Simulation summary

When a layer of lonsdaleite-structure carbon of thickness 20 µm containing 2×10¹⁵ dopant atoms per cm³ is calculated with Quantum ESPRESSO (PBE), the V<sub>BD</sub> is 4740 V, the electron drift velocity under breakdown conditions is 1.52 10⁷ cm/s and the E<sub>th</sub> for impact ionization by holes is 6.40 eV.

When hexagonal AgNbS<sub>2</sub> (#194) is calculated with r2SCAN+rVV10, the ρ<sub>calc</sub> is 6.34 g/cc, the E<sub>coh</sub> is 4.90 eV atom⁻¹ and the electronic density of states at the Fermi level N(E<sub>F</sub>) is 0.036 per eV per atom.

When the (100) facet of tetragonal dimolybdenum nitride (#141) is calculated with r2SCAN, the surface energy σ is 2.0 J m-2.

When zinc in Al<sub>24</sub>Ga<sub>12</sub>N<sub>36</sub> is calculated with HSE06 momentum matrix elements and transition energies, the coefficient of radiative electron capture is 1.89 10⁻¹³ cm³/s.

When monoclinic Ba<sub>2</sub>Ag<sub>2</sub>O<sub>3</sub> (#12) is calculated with HSE06, the calculated bandgap energy is 3.1 eV.

We ran r2SCAN on layered perovskite NaYTiO<sub>4</sub> (#113) and found that its ρ<sub>calc</sub> is 4.25 g/cc, its ΔE vs. competing phases is 16 meV/atom and its E<sub>coh</sub> is 6.30 eV atom⁻¹.

When CsGdO2 (R-3m) is calculated with r2SCAN, the net spin moment is 0.0 Bohr magnetons per atom.

When CuGaO<sub>2</sub> with 10^18.5 magnesium dopant atoms per cubic centimetre, synthesized at 1100 °C with the anion share set to 0.65 and the copper share to 1 is calculated with our DFT code (r2SCAN), the base-10 logarithm of the hole concentration per cm³ is 20.13 and the chemical-potential supersaturation is -1.21 eV.

When RhGeAs (P21/c) is calculated with r2SCAN, the net spin moment is 0.0 Bohr magnetons per atom.

We ran learned potential, on a structure that it relaxed and DFT didn't on the (116) facet of tetragonal NbGa<sub>2</sub> (#141) and found that its MLIP adsorption energy E<sub>ads</sub> of H at the MLIP-relaxed geometry is -0.31 eV, its MLIP adsorption energy E<sub>ads</sub> of N at the MLIP-relaxed geometry is -0.77 eV and its hydrogen adsorption energy minus nitrogen adsorption energy with structures relaxed and evaluated by a machine-learning potential is 0.46 eV.

When the (001) facet of orthorhombic LaPd<sub>2</sub>Ga (#62) is calculated with r2SCAN, the workfunction is 3.2 eV.

When a crystal of WS<sub>2</sub> grown at anion share 0.85 and a temperature of 1100 °C, with niobium doping of 10^20.46 per cm³ is calculated with VASP (PBEsol with hybrid band edges) (remark: an upper limit), the log10 of the compensating charge density in cm⁻³ is 12.

When ZrGa2 (P4/nmm) is calculated with r2SCAN, the volume is 18 A^3/atom. Experimentally, ZrGa2 (Cmmm) has a volume of 17.69 Å³/atom (diffraction).

We ran the study of doping limits (r2SCAN+rVV10, against HSE06's band edges) on tetragonal CsSn<sub>2</sub>BrCl<sub>4</sub> (#140) and found that its n-type Fermi-level pinning position below the conduction band edge is 0.89 eV.

When orthorhombic K<sub>2</sub>Zn<sub>3</sub>S<sub>4</sub> (#72) is calculated with r2SCAN, the ρ<sub>calc</sub> is 3.26 g/cc, the ΔE vs. competing phases is -4 meV/atom and the E<sub>coh</sub> is 3.14 eV atom⁻¹.

We ran HSE06 on orthorhombic cesium hydride (#63) and found that its calculated lowest direct bandgap is 3.55 eV. In experiments on CsH (Fm-3m), the band gap is 4.4 eV (at zero pressure).

When Tl2BaXeSe2 (R-3m) is calculated with r2SCAN+rVV10, the volume is 40 A^3/atom.

We ran VASP (PBEsol with hybrid band edges) on WSe2 with 35% WS2, doped with 10^20.61 cm⁻³ Ta, grown at 1100 °C with anion share 0.6 and found that its base-10 logarithm of the hole concentration per cm³ is 20.61, its solid solubility as log10(atoms/cm³) is 20.76 and its chemical-potential supersaturation is -0.0988 eV.

When monoclinic Au<sub>2</sub>Re<sub>3</sub>Se<sub>6</sub> (#15) is calculated with r2SCAN, the ρ<sub>calc</sub> is 8.72 g/cc, the ΔE vs. competing phases is 47 meV/atom and the E<sub>coh</sub> is 4.39 eV atom⁻¹.

We ran r2SCAN+rVV10 on the (311) facet of half-Heusler NbRhSn (remark: may be polar) and found that its surface energy σ is 2.4 J m-2.

We ran r2SCAN on hexagonal Mg<sub>2</sub>NiSi (#194) and found that its volume is 16 A^3/atom.

We ran r2SCAN on orthorhombic ScNiGe (#62) and found that its volume is 15 A^3/atom.

We ran r2SCAN on monoclinic Pr<sub>2</sub>ScPt<sub>2</sub> (#12) and found that its volume is 25 A^3/atom.

We ran our DFT code (LDA, charged gate) on the Si<sub>1</sub>Ge<sub>3</sub>Si<sub>1</sub> slab terminated by Cl on the first face and NC on the opposite face, with +1% strain and 24.5×10¹² holes/cm² and found that its electric-field-induced change in E<sub>g</sub> is -26 meV, its gate bias (V<sub>G</sub>) is -2.79 V and its capacitance equivalent thickness is 1.60 nm.

When H|Si5|Cl at −0.2% strain with 16.5×10¹² holes per cm² is calculated with Quantum ESPRESSO (PBE, charged gate), the gate bias (V<sub>G</sub>) is -1.41 V and the capacitance equivalent thickness is 1.79 nm.

We ran PET-OMat corrected by r2SCAN, by classical dynamics on rhombohedral strontium uranate (element: O, temperature: 1200, vacancies: 2) (remark: the mean slope of a curved Arrhenius plot) and found that its O diffusion activation energy E<sub>a</sub> (2% of O sites vacant, MD with a DFT-corrected MLIP) is 0.52 eV.

When rhombohedral F6InSc (R-3) is calculated with r2SCAN+rVV10, the volume is 14 A^3/atom.

We ran r2SCAN on BaCaSiSeS3 (Pnma) and found that its volume is 28 A^3/atom.

We ran r2SCAN+rVV10 on CsSb2Se4 (P-1) and found that its net spin moment is 0.0 Bohr magnetons per atom.

When GaAs–GaP mixed crystal with 50% GaP and Be impurities at a density of 10^19 cm⁻³ (growth conditions: 1000 °C, anion share 0.35) is calculated with VASP (PBEsol), the base-10 logarithm of the hole concentration per cm³ is 19.00, the solid solubility as log10(atoms/cm³) is 20.66 and the chemical-potential supersaturation is -0.777 eV.

When La3C2N2 (C2/m) is calculated with r2SCAN+rVV10, the net spin moment is 0.0 Bohr magnetons per atom.

We ran our DFT code (PBEsol) on Si: silicon with 2 P added and 3 Si removed, in charge state +1, structure ddafbe and found that its energy relative to the initial configuration is -0.47 eV.